At the PBE level, alpha-Sn (space group Fd-3m) (+2% uniaxial strain along [111], other dimensions held) (remark: without LO-TO splitting) shows an ω_max(Γ) of 179 cm-1. Experimentally, Sn (diamond cubic (alpha-Sn), Fd-3m) has a highest zone-centre phonon of 198 cm⁻¹ (film, 300 K, Raman spectroscopy).
At the PET-MAD-S 1.6 (machine-learned potential) level, RuWAlC (space group P-6m2, no. 187) (remark: without LO-TO splitting) shows an ω_max(Γ) of 654 cm-1.